With r²SCAN, we obtain for Co2Zr2TaN5 [P-3m1, #164] (remark: the magnetic order is undecided) a largest local moment of 1.83 Bohr magnetons, a J_s of 0.36 T, an unsigned degree of spin polarisation at E_F of 90 % and an energy of the lowest non-ferromagnetic order relative to the ferromagnetic state of 0.0 meV per magnetic atom.
With r2SCAN+U, we obtain for Li10MnFe6(AsO4)(PO4)7 [P1, #1] (remark: the magnetic order is undecided) a largest local moment of 4.13 Bohr magnetons, a J_s of 0.10 T and an energy of the lowest non-ferromagnetic order relative to the ferromagnetic state of -10 meV per magnetic atom.
Calculations on TiCo5Bi [P3, #143] with r²SCAN (remark: the magnetic order is undecided) yield a largest local moment of 1.96 Bohr magnetons, a J_s of 0.87 T, an unsigned degree of spin polarisation at E_F of 58 % and an energy of the lowest non-ferromagnetic order relative to the ferromagnetic state of 0.0 meV per magnetic atom.
Calculations on Zr6Co2C5N [Pmmm, #47] with GGA-PBEsol yield a largest local moment of 0.96 Bohr magnetons, a J_s of 0.00 T, an unsigned degree of spin polarisation at E_F of 0.00 % and an energy of the lowest non-ferromagnetic order relative to the ferromagnetic state of -19 meV per magnetic atom.
With r2SCAN+U, we obtain for Ni2VO3(AsO4) [Cc, #9] a largest local moment of 1.68 Bohr magnetons, a J_s of 0.00 T and an energy of the lowest non-ferromagnetic order relative to the ferromagnetic state of -2 meV per magnetic atom.
With r2SCAN+U, we obtain for β-CrPO4 [Cmcm] a largest local moment of 2.41 Bohr magnetons, a J_s of 0.00 T and an energy of the lowest non-ferromagnetic order relative to the ferromagnetic state of -7 meV per magnetic atom. As measured, it has an ordered moment of 2.55 μB (for Cr, 5 K, powder neutron diffraction).
Calculations on LiCoRuO4 [Imma, #74] with r²SCAN yield a largest local moment of 2.36 Bohr magnetons, a J_s of 0.16 T and an unsigned degree of spin polarisation at E_F of 44 %.
Calculations on V2OS3 [P21/m] with r²SCAN (remark: the magnetic order is undecided) yield a largest local moment of 1.09 Bohr magnetons, a J_s of 0.22 T and an energy of the lowest non-ferromagnetic order relative to the ferromagnetic state of 0.0 meV per magnetic atom.
With r2SCAN+rVV10, we obtain for Bi2WO7 [P2, #3] a largest local moment of 0.60 Bohr magnetons, a J_s of 0.00 T and an energy of the lowest non-ferromagnetic order relative to the ferromagnetic state of -4 meV per magnetic atom.
With r²SCAN, we obtain for GdCu3O3 [Pccn, #56] a largest local moment of 6.84 Bohr magnetons, a J_s of 0.00 T and an energy of the lowest non-ferromagnetic order relative to the ferromagnetic state of -5 meV per magnetic atom.
Calculations on AgFeO(SeO3) [P21/c] with r2SCAN+U+rVV10 yield a largest local moment of 3.90 Bohr magnetons, a J_s of 0.00 T and an energy of the lowest non-ferromagnetic order relative to the ferromagnetic state of -97 meV per magnetic atom.
Calculations on Mn5Ir3 [Cmmm, #65] with r²SCAN (remark: the magnetic order is undecided) yield a largest local moment of 3.70 Bohr magnetons, a J_s of 0.37 T, an unsigned degree of spin polarisation at E_F of 24 % and an energy of the lowest non-ferromagnetic order relative to the ferromagnetic state of -216 meV per magnetic atom.
With r2SCAN+U, we obtain for FeF3 [P6_3/m, #176] a largest local moment of 4.08 Bohr magnetons, a J_s of 0.36 T and an energy of the lowest non-ferromagnetic order relative to the ferromagnetic state of -87 meV per magnetic atom. Measurements on FeF3 (Fd-3m) find an ordered moment of 3.32 μB (for Fe, by neutron scattering). Measurements on FeF3 (R-3c) find a saturation magnetisation of 0.004 T (300 K, weak ferromagnetic moment).
With GGA-PBEsol, we obtain for Sc8Fe3Ru4 [Pm-3m, #221] a largest local moment of 0.80 Bohr magnetons, a J_s of 0.10 T, an unsigned degree of spin polarisation at E_F of 53 % and an energy of the lowest non-ferromagnetic order relative to the ferromagnetic state of 15 meV per magnetic atom.
With r2SCAN+rVV10, we obtain for 1T-VS2 [P-3m1, #164] (remark: the magnetic order is undecided) a largest local moment of 1.04 Bohr magnetons, a J_s of 0.22 T, an unsigned degree of spin polarisation at E_F of 63 % and an energy of the lowest non-ferromagnetic order relative to the ferromagnetic state of 2.9 meV per magnetic atom.
Calculations on Ag2IrWO6 [P-1, #2] with r²SCAN (remark: the magnetic order is undecided) yield a largest local moment of 0.16 Bohr magnetons, a J_s of 0.02 T, an unsigned degree of spin polarisation at E_F of 25 % and an energy of the lowest non-ferromagnetic order relative to the ferromagnetic state of -3 meV per magnetic atom.
Calculations on O3-type NaCrS2 [R-3m] with r²SCAN (remark: the magnetic order is undecided) yield a largest local moment of 2.82 Bohr magnetons, a J_s of 0.49 T and an energy of the lowest non-ferromagnetic order relative to the ferromagnetic state of 0.0 meV per magnetic atom. When it is measured, the ordered moment is 2.48 μB (for Cr, powder neutron diffraction).
Calculations on Fe4NiPt2Ga [I4/mmm, #139] with r²SCAN yield a largest local moment of 3.03 Bohr magnetons, a J_s of 1.43 T, an unsigned degree of spin polarisation at E_F of 57 % and an energy of the lowest non-ferromagnetic order relative to the ferromagnetic state of 90 meV per magnetic atom.
Calculations on V2ZnSn2 [Pbcm, #57] with r²SCAN yield a largest local moment of 1.89 Bohr magnetons, a J_s of 0.00 T and an unsigned degree of spin polarisation at E_F of 0.00 %.
With r2SCAN+U, we obtain for Mn2O(PO4) [P2_1/c, #14] a largest local moment of 4.20 Bohr magnetons, a J_s of 0.51 T, an unsigned degree of spin polarisation at E_F of 100 % and an energy of the lowest non-ferromagnetic order relative to the ferromagnetic state of -11 meV per magnetic atom.
Calculations on Fe3Pd2Pt [P4/mmm, #123] with r²SCAN yield a largest local moment of 3.27 Bohr magnetons, a J_s of 1.48 T, an unsigned degree of spin polarisation at E_F of 58 % and an energy of the lowest non-ferromagnetic order relative to the ferromagnetic state of 49 meV per magnetic atom.
With r2SCAN+U, we obtain for epsilon-Fe2O3 a largest local moment of 3.90 Bohr magnetons, a J_s of 0.00 T and an energy of the lowest non-ferromagnetic order relative to the ferromagnetic state of -234.4 meV per magnetic atom. Experiment gives Fe2O3 (Pna21) an ordered moment of 3.9 μB (nanostructure, for Fe, neutron powder diffraction at 200 K) and a saturation moment per atom of 0.09378 μB (nanostructure, 5 K, SQUID magnetometry).
With r2SCAN+rVV10, we obtain for RuSiO5 [C2/c] (remark: the magnetic order is undecided) a largest local moment of 0.99 Bohr magnetons, a J_s of 0.00 T, an unsigned degree of spin polarisation at E_F of 0.00 % and an energy of the lowest non-ferromagnetic order relative to the ferromagnetic state of -1 meV per magnetic atom.
With r²SCAN, we obtain for MnIr2B [P-6m2, #187] a largest local moment of 3.92 Bohr magnetons, a J_s of 0.00 T, an unsigned degree of spin polarisation at E_F of 0.00 % and an energy of the lowest non-ferromagnetic order relative to the ferromagnetic state of -175 meV per magnetic atom.